Computed values

orthorhombic PtGe2 (platinum digermanide) [Pnnm]; rSCAN; density of states within about 0.2 eV of the Fermi energy 0.353 states/eV per atom
monoclinic CdZnBe2O4 [Pm]; HSE06@PBE; calculated electronic band gap 3.07 eV
trigonal PdTe2 (palladium ditelluride) [P-3m1], -2% biaxial strain in the (0001) plane; WC; density of states within about 0.2 eV of the Fermi energy 0.484 states/eV per atom
MoHfRe2S4Se4, 2D sheet; DFT-PBE (remark: doubtful); VBM depth below vacuum 5.08 eV
tetragonal InTiN2 [P4/mmm], on the lattice of HfTiN2; DFT-PBEsol; incompressibility 283 GPa
rhombohedral ordered Ge0.7Si0.3 [R3m], +0.5% biaxial strain in the (11-20) plane; SevenNet-l3i5 (machine-learned potential); strain energy Es 0.445 meV atom⁻¹; avg. in-plane stress (+ = tension) 0.627 GPa
cubic Fe2Lu [Fd-3m]; DFT-PBEsol; mean atomic volume 14.3 Å3/atom
InAlO3 [R3], -0.5% biaxial strain in the (0001) plane; DFT-PBEsol; strain energy Es 0.775 meV atom⁻¹; avg. in-plane stress (+ = tension) -2.036 GPa
α-cesium chloride; GW (G0W0 from PBE); calculated Eg (direct) 7.473 eV; vs experiment: band gap 8.3 eV
trigonal AgSbSe2 (silver antimony selenide) [P3m1]; DFT (LDA); mean atomic volume 28.0 Å3/atom
hexagonal AlTa4GeC2 [P-6m2]; DFT-PBE; density of states within about 0.2 eV of the Fermi energy 0.342 states/eV per atom
trigonal ZnCdMg2O4 [P3m1]; DFT-r2SCAN; calculated Eg (direct) 1.495 eV
Ga2CS [P3m1]; DFT (LDA); incompressibility 100 GPa
L10 PdCo, spins ferromagnetic; DFT-PBEsol; density of states within about 0.4 eV of the Fermi energy 1.296 states/eV per atom; electron spin polarization in an energy window around EF -74.40 %; maximum spin magnetic moment on a single atom 1.909 μ_B; vs experiment: PdCo (phase not stated): ordered moment 1.97 μB (for Co, neutron diffraction)
FeCoB2 [Pmn21]; DFT-PBE; net magnetic moment μ 0.28 Bohr magnetons per atom
rhombohedral BVCSi [R3m], on the lattice of BVCGe; DFT (LDA) (remark: doubtful: the average over energy may be far from the value at the Fermi level itself, and can even change the other way); density of states within about 0.2 eV of the Fermi energy 0.516 states/eV per atom
tetragonal ordered Sc0.75Al0.25N [I4/mmm]; PET-MAD-S 1.6 (machine-learned potential) (remark: without LO-TO splitting); highest Γ-point phonon frequency 612 cm⁻¹
tetragonal PbYPS [P4/mmm], -1.2% biaxial strain in the (001) plane; rVV10 (remark: doubtful); density of states within about 0.2 eV of the Fermi energy 0.048 states/eV per atom
Pb2HfTiO6 [P4mm]; DFT-PBE; directionally averaged hole effective mass (harmonic mean) 0.500 m0
trigonal SiO2 (silica) [P3_121], +1.2% biaxial strain in the (0001) plane; DFT (LDA); ε(0) 4.7; vs experiment: unstrained SiO2 (hexagonal, P3121): static permittivity 4.5 (at 1 MHz)
Ti2SnO6 [C222]; GW (G0W0 from PBE); calculated Eg (direct) 5.546 eV
PtPdSi [F-43m]; SevenNet-0 (machine-learned potential); mean atomic volume 15.7 Å3/atom
Ta7Nb [Im-3m]; PW91; density of states within about 0.2 eV of the Fermi energy 1.416 states/eV per atom
orthorhombic Fe11CrEr [Imm2]; DFT-PBE; formation energy from the elements -0.03 eV per atom
FeSi-type manganese monosilicide, +2% uniaxial strain along [110]; DFT-PBE; density of states within about 0.2 eV of the Fermi energy 0.614 states/eV per atom; electron spin polarization in an energy window around EF -55.12 %; maximum spin magnetic moment on a single atom 1.061 μ_B; strain energy Es 4.583 meV atom⁻¹; stress along the uniaxial loading direction (positive for tension) 6.525 GPa; vs experiment: unstrained MnSi (cubic B20, P213): ordered moment 0.4 μB (for Mn, helimagnetic ordered state)
cubic Al3Cu [Pm-3m]; MACE-MPA-0 (machine-learned potential); Debye temperature (elastic) 321.9 K
cubic CoFe [Pm-3m], on the lattice of FePd; DFT-PBE; net magnetic moment μ 2.40 Bohr magnetons per atom; vs experiment: unstrained CoFe (ordered CsCl type, Pm-3m): saturation moment per atom 2.5 μB (298 K, atomically ordered, approximate value)
EuPbS2 [R-3m]; DFT-PBEsol; mean atomic volume 25.1 Å3/atom
LaLuY2O6 [Pm], -3% uniaxial strain along [010]; WC; conduction-band effective mass 0.92 m0
tetragonal Ti2PbBaO6 [I4mm]; DFT-HSE06; calculated Eg (direct) 3.506 eV
In2Ga2N3As [Pmm2]; MACE-MPA-0 (machine-learned potential); mean atomic volume 16.3 Å3/atom
monoclinic W3HfO8 [C2/m]; DFT-PBEsol; volumetric mass density 10.41 g/cm3; ⟨dNN⟩ 1.985 Å; unit-cell parameter a 9.895 Å; unit-cell parameter b 5.589 Å; lattice parameter c 4.949 Å; conventional-cell β 90.55 deg